- C8F12PtS4 [P2_1/c]: r2SCAN+rVV10 ΔEf -1.1 eV per atom
- GdGe2O7Sc [C2]: an estimate of Ce³⁺'s light (r2SCAN+U ΔSCF and a learned potential's force constants, scaled to measurement) estimated Ce³⁺ 5d→4f emission energy 3.33 eV
- Hf5Sb3 [P6_3/mcm], (11-22)-oriented surface: DFT-r2SCAN workfunction 3.7 eV
- AlGe2Rh2 [P-3m1]: DFT-r2SCAN ΔEf -0.6 eV per atom
- MgNi5As2 [Immm], (110) surface: BEEF-vdW, on RPBE's structures adsorption energy ΔE_H calculated with the BEEF-vdW functional -0.55 eV, adsorption energy ΔE_S calculated with the BEEF-vdW functional -1.74 eV, BEEF-vdW adsorption energy difference (H minus S) 1.19 eV
- Ag2ZrTeO6 [R-3]: DD-r2SCANH with spin-orbit coupling energy by which the lowest direct gap exceeds the band gap with the DD-r2SCANH functional 0.11 eV
- BaRu4Sn6 [I-42m], (101) surface: RPBE workfunction 3.3 eV
- AlAsGaP [I2_12_12_1]: DFT-r2SCAN high-frequency dielectric constant ε∞ (r2SCAN) 9.01
- As32Be16ReSn15 [P-4], (1 0 1)-oriented surface: DFT-r2SCAN surface energy σ 0.8 J m-2
- MgPt3 [Pm-3m]: DFT-PBEsol cell volume per atom 15 A^3/atom [measured: MgPt3 (P4/mmm): volume = 14.00 Å³/atom (diffraction)]
- Mg5Sr [P6_3/mmc]: DFT-r2SCAN mass density 2.07 g/cm^3, E_hull (compound itself excluded from the hull) 30 meV per atom, cohesive energy 1.77 eV per atom, electronic density of states at the Fermi level N(EF) 0.45 per eV per atom
- Hf2O7Tb2 [Fd-3m]: DFT-r2SCAN incompressibility 186 GPa
- CuLi2Zn2 [R-3m]: DFT-r2SCAN cell volume per atom 13 A^3/atom
- Yb2O3 [Ia-3]: DFT-r2SCAN ΔEf -3.5 eV per atom [measured: formation enthalpy = -433.7 kcal/mol (body-centred cubic, 298 K)]
- Ba8Zn7Mo(CO3)8F16 [Pm]: DFT-r2SCAN (remark: the magnetic order is undecided) site magnetic moment (max.) 1.10 μ_B, spontaneous magnetization 0.03 T, energy advantage of parallel spin alignment over the best alternative arrangement 0.0 meV per magnetic atom
- Li5Ni2Fe5O12 [C2]: r2SCAN+U ΔEf -1.8 eV per atom
- AgMg2Sr [Cmcm]: DFT-r2SCAN incompressibility 33 GPa
- GeLi2MgTe4 [I-4]: DFT-r2SCAN ΔEf -0.7 eV per atom
- CrHfSi [Pnma]: DFT-r2SCAN ΔEf -0.6 eV per atom
- FeSb2 [Pnnm]: r2SCAN+rVV10 ΔEf 0.1 eV per atom [measured: formation enthalpy = -15.1 kJ/mol (298 K)]
- ErMgNi [Cmcm]: DFT-r2SCAN (remark: 4f levels left out) computed VBM–CBM gap 0.0 eV
- GeNdRh [Pnma]: DFT-r2SCAN cell volume per atom 20 A^3/atom
- Ge4Ni4Sc3 [Immm]: DFT-r2SCAN ΔEf -0.8 eV per atom
- wurtzite GaN [P63mc], S on N's site: a hydrogen-like model (on r2SCAN's band mass) (remark: a hydrogen-like estimate) depth of the defect donor level from the conduction band edge (HSE06 hybrid functional) 0.03 eV, deepest defect level from the nearest band edge (HSE06) 0.03 eV